DFT results

DFT (LDA) run on (100)-oriented VTiO4 surface (space group I-4m2, no. 119), film 7.5 angstroms in thickness finished: magnetic moment per atom = 0.13 μB/atom
DFT (r2SCAN) run on (11-20)-oriented GaLuO3 surface (space group R3c, no. 161), film 5.4 angstroms in thickness finished: γ_surf = 1.29 J m-2
DFT (PBEsol) run on SnCdLi2Ge2 (space group R3m, no. 160) finished: volume = 20.8 Å3/atom
DFT (PBEsol) run on Ga6N5P (space group P3m1, no. 156), neutral vacant N site (site 1 of 5), 36-site supercell finished: mean density of states in a window of roughly ±0.4 eV centred on EF = 0.118 states/eV per atom
DFT (PBEsol) run on LuLaCO (space group R3m, no. 160), neutral vacant La site, 28-site supercell finished: average displacement of first-nearest-neighbor atoms away from the defect site = 0.166 Å, maximum atomic displacement in the host lattice = 0.195 Å
DFT (PBE) run on (110)-oriented β-AgLi surface (space group Pm-3m, no. 221), film 13.5 angstroms in thickness finished: vacuum work function = 3.47 eV
DFT (LDA) run on Ca2NH (space group P-3m1), (10-10) surface, 12.0 Å film finished: ionization potential (IP) = 2.30 eV
DFT (PBEsol) run on (10-10)-oriented PtTe surface (space group P63/mmc, no. 194), film 11.0 angstroms in thickness (remark: doubtful) finished: mean density of states in a window of roughly ±0.2 eV centred on EF = 0.500 states/eV per atom
PBE+D3(BJ) run on VPtSSe3 (space group Pm), sheet, 1 layer finished: vacuum work function = 4.64 eV
DFT (LDA) run on CuPN2 (space group I-42d), (110) surface, 4.6 Å film finished: electron affinity = 4.39 eV
PBE+D3(BJ) run on SnCuO2 (space group P4mm, no. 99), 2D form, 3 ML (remark: doubtful) finished: cleavage energy Ecl = 0.44 J m-2
DFT (PBE) run on C54 TiSi2 (space group Fddd), (100) surface, 4.8 Å film (remark: doubtful: it includes the strain energy of another functional's geometry) finished: γ_surf = 1.96 J m-2
DFT (PBE) run on TiHfN (space group Cmmm, no. 65) finished: mean density of states in a window of roughly ±0.2 eV centred on EF = 0.462 states/eV per atom
DFT (PBE) run on Al3InN4 (space group Pm-3m), Ti substituting for In, 1 in 4 finished: net μ_spin per cell = 0.989 Bohr magnetons, maximum local spin moment = 0.711 Bohr magnetons
DFT (PBE) run on ordered MgGe0.5Si0.5N2 (space group Pc, no. 7) finished: calculated widest DOS gap near the Fermi level EF = 3.683 eV, calculated electronic gap between occupied and empty levels = 3.683 eV
GFN1-xTB (tight binding) run on MoSSe (space group P-6m2, no. 187) (remark: doubtful: it relaxed to a cell whose proportions differ from the given one's by over 8%) finished: calculated widest DOS gap near the Fermi level EF = 0.520 eV, calculated electronic gap between occupied and empty levels = 0.520 eV [measured: MoSSe (P3m1): optical gap = 1.78 eV (film, 1 layer, 0 K, photoluminescence of the neutral exciton)]
SevenNet-l3i5 (machine-learned potential) run on zinc-blende HgSe (space group F-43m), (110) surface, 4.4 Å film finished: γ_surf = 0.08 J m-2
DFT (LDA) run on MoSeTe (space group C2/m, no. 12), 2D form, 2 ML finished: electron affinity = 4.10 eV
DFT (r2SCAN) run on Cu2LaGe2 (space group I4/mmm, no. 139), Ge-site Si, x_Si = 25% finished: mean density of states in a window of roughly ±0.4 eV centred on EF = 0.271 states/eV per atom
r2SCAN+D3(BJ) run on ordered Mg0.5Zn0.5Se (space group R3m, no. 160) finished: formation energy = -1.13 eV atom⁻¹
PET-OMat-S (machine-learned potential) run on MnLaSi2 (space group Cmcm, no. 63), neutral vacant Si site (3-fold site), 32-atom simulation cell, with respect to the elemental phases finished: defect formation energy = 0.92 eV
MACE-MPA-0 (machine-learned potential) run on ZrW2TaS8 (space group Pmm2, no. 25) (remark: doubtful: it includes the strain energy of another functional's geometry) finished: formation energy = -0.96 eV atom⁻¹
DFT (PBE) run on Hf3CN2 (space group P-3m1), (10-10) surface, 5.6 Å film finished: calculated E_gap = 0.00 eV
DFT (PBE) run on TiZrN (space group Pmn21, no. 31), neutral vacant Ti site, 24-site supercell finished: mean density of states in a window of roughly ±0.4 eV centred on EF = 0.650 states/eV per atom